Se2 Sn1 (space group I-42d, tetragonal) was studied in HSE, where its calculated bandgap equals 2.00 eV. When Se2 Sn1 (P-3m1) is measured, the band gap is 1.2 eV (300 K, optical absorption).